DFT results

Task: estimate the PBE result for ordered CsGeCl<sub>1.5</sub>Br<sub>1.5</sub> (P-4m2, no. 115) (fixed Cs<sub>2</sub>Sn<sub>2</sub>Cl<sub>3</sub>Br<sub>3</sub> cell).
Answer: nearest-neighbor distance averaged over all atoms 3.089 angstrom and avg. NN distance at the Ge site (6 neighbors) 2.891 angstrom

Task: estimate the r2SCANh result for ScInSiGeO<sub>7</sub> (P1, no. 1).
Answer: computed minimum direct band gap 4.933 eV

Q: What does PBE+D3(BJ) give for Al<sub>2</sub>NP (R3m, no. 160) (biaxial ε<sub>∥</sub> = +1.5%, (0001) plane)?
A: The V/N is 15.2 Å³/atom.

Task: estimate the LDA result for L10 NiFe (P4/mmm, no. 123) (biaxial ε<sub>∥</sub> = +1%, (001) plane).
Answer: electronic density of states near the Fermi level (within about 0.2 eV) 0.684 states/eV per atom, avg. Fermi velocity v<sub>F</sub> 4.105 10⁵ m/s, spin polarization around the Fermi energy -30.21 % and largest local spin magnetic moment μ<sub>spin</sub> 2.470 μB
Measurements on unstrained Fe0.5Ni0.5 (alloy, Fm-3m) find an ordered moment of 2.6 μB (for Fe, neutron diffraction and magnetometry).

Q: What does LDA give for θ-CuGa<sub>2</sub> (biaxial ε<sub>∥</sub> = +4.5%, (001) plane)?
A: The strain perpendicular to the (001) plane is -2.889 %.

Q: What does PBE give for InGa2AlSe6 (R3)?
A: The V/N is 23.2 Å³/atom.

Q: What does LDA give for alpha-vanadia (remark: doubtful: it relaxed to a cell whose proportions differ from the given one's by over 8%)?
A: The formation energy from the elements is -2.53 eV per atom.
Experimentally, V2O5 (Pmmn) has a formation enthalpy of -373 kcal/mol (298 K).

Q: What does r²SCAN give for spinel trisilicon tetranitride (biaxial ε<sub>∥</sub> = +0.75%, (001) plane)?
A: The strain energy per atom is 1.771 meV per atom and the avg. in-plane stress (+ = tension) is 4.527 GPa.

Q: What does PBEsol give for HgMnTe<sub>2</sub> (P-3m1, no. 164)?
A: The formation energy from the elements is -0.10 eV per atom.

Task: estimate the PBEsol result for AuCo3In4 (P3m1).
Answer: crystal density 9.849 g cm⁻³, nearest-neighbor distance averaged over all atoms 2.582 angstrom, a 3.160 angstrom, lattice constant c 16.24 angstrom and avg. NN distance at the Co site (6 neighbors) 2.524 angstrom

Q: What does LDA (VWN) give for hcp Ru (P63/mmc)?
A: The electronic density of states near the Fermi level (within about 0.2 eV) is 0.792 states/eV per atom.

Q: What does bond-order (force field) give for wurtzite ZnTe (P63mc)?
A: The V/N is 27.4 Å³/atom.
When it is measured, the volume is 27.59 Å³/atom (diffraction).

Task: estimate the PET-MAD-S 1.6 (machine-learned potential) result for ordered Hf<sub>0.5</sub>Ti<sub>0.5</sub>N (P-6m2, no. 187).
Answer: V/N 10.5 Å³/atom

Q: What does PBEsol give for HfNb<sub>2</sub>N<sub>3</sub> (Immm, no. 71)?
A: The crystal density is 10.38 g cm⁻³, the nearest-neighbor distance averaged over all atoms is 2.180 angstrom, the a is 3.109 angstrom, the unit-cell parameter b is 4.389 angstrom, the lattice constant c is 9.530 angstrom and the avg. NN distance at the Nb site (6 neighbors) is 2.236 angstrom.

Q: What does PBE give for CaRuO2Se (P4/mmm) (at 5 GPa)?
A: The a is 3.883 angstrom, the lattice constant c is 5.146 angstrom, the crystal density is 5.397 g cm⁻³, the nearest-neighbor distance averaged over all atoms is 2.228 angstrom, the shortest Se–neighbor distance in the first coordination shell is 2.573 angstrom and the maximum first-shell Se–neighbour separation r<sub>max</sub> is 2.745 angstrom.

Task: estimate the rev-vdW-DF2 result for TiMoS<sub>4</sub> (P-6m2, no. 187) (under an applied pressure of 6 GPa).
Answer: density of states at the Fermi level 0.301 states/eV per atom